Simulation summary

## Ca2AlBiO6 in Fm-3m
rSCAN results
computed band gap: 1.22 eV

## alpha-lithium aluminium oxide
HSE06@PBE results
computed band gap: 8.70 eV

## Ruddlesden-Popper distrontium stannate in I4/mmm, no. 139
r²SCANh results
computed band gap: 4.41 eV
lab value: Sr2SnO4 (Cmce): optical gap 4.6 eV (roughly, at an unstated temperature, by optical absorption)

## Nb1 O5 Ta1 in I4mm, no. 107
HSE06@PBE results
computed band gap: 3.17 eV

## Ba1 O6 Sr1 Zr2 in Amm2, no. 38, (100) biaxial strain, ε = -3%
optB88-vdW results
computed band gap: 3.20 eV

## Ga2 P1 Sb1 in P4̄m2, no. 115, (001) biaxial strain, ε = +1%
HSEsol results
computed band gap: 0.82 eV

## Nb1 Si4 V1 Zr2 in Pmm2, no. 25
GGA-PBE results
computed band gap: 0.00 eV

## Ge1 Pd4 V1 in P6̄m2, no. 187
vdW-DF-C09 results
computed band gap: 0.00 eV

## α-caesium chloride
GW (G₀W₀@LDA) results
computed band gap: 7.86 eV
lab value: band gap 8.3 eV (CsCl type, mostly low-temperature values)

## Hf1 O6 Sr2 Zr1 in P4/mmm, no. 123
TASK results
computed band gap: 4.80 eV

## Nb1 Sn2 in Fddd, no. 70
DFT-LDA results
computed band gap: 0.00 eV
lab value: band gap 0 eV (a metal, no gap)

## Br1 Cl3 In4 in P4/mmm, no. 123, at 4.5 gigapascals
HSEsol results
computed band gap: 0.82 eV